GeSbTe (P-3m1) by r2SCAN+rVV10 -> principal plasma energy ratio ħω_p,mid/ħω_p,max 1, planar-surface αs 41 %, visible light transmittance of a film 10 nm thick 12 %, Q_LSP (−ε′/ε″) at 633 nm 0.00, optical reflectance for 633 nm light 60 %, reflectance difference between polarizations at 633 nm 9 points
calcia (CaO) (P63/mmc) by r2SCAN -> volume per atom 16.4 Å3/atom; vs observed: CaO (Fm-3m): volume = 13.95 Å³/atom (298 K, diffraction)
KZn4As2P (P4/mmm) by HSE06 (remark: or more) -> me* (HSE06, heaviest direction) 50 m₀
Cu5Al9TiS20 (R-3m) by r2SCAN -> ωp,min over all directions 1.81 eV, free-carrier plasma frequency along the direction where it is highest 2.27 eV, plasma frequency along the a axis 2.27 eV, ωp,b 2.27 eV, plasma frequency along the c axis 1.81 eV, rms Fermi velocity 2.45 10⁵ m/s
Ca2ScN2 (P-3m1) by r2SCAN -> net magnetization 0.00 μB per atom
HfZr2TiIrPt3 (Cm) by a learned potential, harmonic, on a structure that the potential relaxed and DFT didn't -> lowest Γ-point optical phonon frequency from a machine-learned potential (negative if imaginary) -8 cm^-1, MLIP highest zone-center phonon frequency without the non-analytical correction 229 cm^-1, lowest phonon frequency at cell-doubling wavevectors from a machine-learning potential (negative if imaginary) -14 cm^-1, imaginary soft-mode frequency from an ML potential (most negative value, 0 if none) -14 cm^-1, highest phonon frequency from a machine-learned interatomic potential 238 cm^-1
bismuth pyrotitanate (Bi2Ti2O7) (P41212) by HSE06 -> calculated smallest valence-to-conduction band separation at the same k-point 3.83 eV; vs observed: Bi2Ti2O7 (pyrochlore, Fd-3m): band gap = 2.8 eV (approximate)
Sc2GaC (P63/mmc) by r2SCAN -> net magnetization 0.00 μB per atom
K2(NO3)(N3) (Pmc21) by r2SCAN+rVV10 -> net magnetization 0.00 μB per atom
FeCo6Cu (Fm-3m) by r2SCAN -> net magnetization 1.72 μB per atom
BeGa2O4 (I-42d) by r2SCAN, quasi-harmonic to first order -> average linear CTE at 300 K (r2SCAN) 3.0 10⁻⁶/K, r2SCAN average linear TEC in the range 300–1000 K 4.9 10⁻⁶/K, r2SCAN-calculated mean Grüneisen constant at 300 K 0.47, thermal pressure coefficient αK_T at 300 K calculated with r²SCAN 1.30 MPa/K, r2SCAN a-axis CTE at 300 K 2.8 10⁻⁶/K, linear thermal expansion coefficient along the b axis at 300 K (r2SCAN) 2.8 10⁻⁶/K
calcium titanium oxide (CaTiO3) (R-3c), (11-20) surface plane by r2SCAN -> surface energy σ 1.21 J m-2